At the DFT (PBEsol) level, tetragonal ZnCuAgSiTe<sub>4</sub> (I-4) shows a Debye temperature derived from elastic moduli of 212.8 K.

At the r2SCAN meta-GGA level, triclinic BiGaSSe<sub>3</sub> (P1) shows a lowest optical phonon frequency at Γ (imaginary shown as negative) of 60.55 cm-1.

According to r2SCAN meta-GGA, Li2YRhO4 (P2/m) (remark: doubtful) has an average electron effective mass of 1.53 m_0.

According to DFT (PBEsol), tetragonal Mo<sub>2</sub>SnCGe<sub>2</sub> (I-4m2) (remark: without LO-TO splitting) has a highest-frequency Γ mode without LO–TO splitting of 656 cm-1.

According to optB88-vdW, 15R-SiC (R3m) (-0.8% biaxial strain in the (11-20) plane) has a calculated min. direct gap of 3.402 eV. In experiments on unstrained SiC (3C, F-43m), the smallest direct gap is 6.0 eV (298 K).

At the rSCAN level, IrPdCuGa (F-43m) (+1% biaxial strain in the (001) plane) shows a V/N of 14 Å^3/atom.

At the r2SCAN+D3(BJ) level, triclinic MoOBr<sub>2</sub>Cl<sub>2</sub> (P1) shows a calculated bandgap energy of 1.0 eV.

At the DFT (PBEsol) level, monoclinic TaAlO<sub>4</sub> (C2/c) shows a static dielectric constant ε<sub>0</sub> of 34.

According to MACE-MPA-0+D3(BJ) (machine-learned potential), orthorhombic CN (Pnnm) (-1% uniaxial strain along [010]) has a V/N of 6 Å^3/atom.

At the DFT-LDA level, CuAu-ordered AlGaAs<sub>2</sub> (P-4m2) shows a calculated min. direct gap of 1.048 eV.

According to DFT-LDA, rhombohedral ScI<sub>3</sub> (R-3) (-3% biaxial strain in the (0001) plane) (remark: without LO-TO splitting) has a highest-frequency Γ mode without LO–TO splitting of 276 cm-1.

According to HSE06 hybrid DFT, BaIn2O4 (Fd-3m) (at 6 GPa) has a calculated bandgap energy of 3.3 eV. When BaIn2O4 (monoclinic, P21/c) at ambient pressure is measured, the band gap is 2.8 eV (powder, diffuse reflectance).

At the N12-SX level, tetragonal TiZr<sub>2</sub>Al (P4/mmm) shows a calculated bandgap energy of 0.0 eV.

According to HSE06 hybrid DFT, monoclinic ZrO<sub>2</sub> (C2/m) has a calculated bandgap energy of 6.0 eV. As measured, ZrO2 (phase not stated) has a band gap of 5.8 eV.

At the DFT (PBEsol) level, monoclinic ZnHg<sub>3</sub>Te<sub>4</sub> (Pm) (remark: without LO-TO splitting) shows a highest-frequency Γ mode without LO–TO splitting of 171 cm-1.

According to vdW-DF3-opt1, ZrGaAl2 (I4/mmm) (at 5 GPa) has an electronic DOS in a window of about ±0.2 eV centered on the Fermi energy of 0.302 states/eV per atom and an average Fermi velocity of 6.751 10⁵ m/s.

At the evGW0@r2SCAN level, tetragonal GaSb (P4<sub>2</sub>/mnm) shows a calculated min. direct gap of 0.979 eV. When GaSb (F-43m) is measured, the band gap is 0.8 eV (80 K, optical absorption edge).

At the DFT (PBEsol) level, tetragonal CuLaP<sub>2</sub> (I-4m2) shows a Debye temperature derived from elastic moduli of 423.3 K.

According to DFT (PBEsol), tetragonal RhScMg (I4mm) (remark: doubtful) has an electronic DOS in a window of about ±0.2 eV centered on the Fermi energy of 0.303 states/eV per atom, an average Fermi velocity of 2.596 10⁵ m/s, a c-axis Drude plasma frequency of 2.306 eV and a c-axis resistivity–mean free path product of 35.01 10⁻¹⁶ Ω m².

According to HSE06 hybrid DFT, tetragonal Ga<sub>4</sub>Ti<sub>2</sub>Lu (I4/mmm) (+3.6% uniaxial strain along [001]) (remark: without LO-TO splitting) has a highest-frequency Γ mode without LO–TO splitting of 281 cm-1.

At the rVV10 level, triclinic CuHSe (P-1) shows a V/N of 18 Å^3/atom.

According to r2SCAN meta-GGA, monoclinic NbP<sub>2</sub> (C2/m) (+2.4% uniaxial strain along [010]) has a calculated bandgap energy of 0.0 eV.

According to HSE06 hybrid DFT, CsRbCdSnCl6 (R3) has a calculated min. direct gap of 3.513 eV.

According to HSE06 hybrid DFT, Be2HgSnTe4 (#156) has a calculated bandgap energy of 0.0 eV.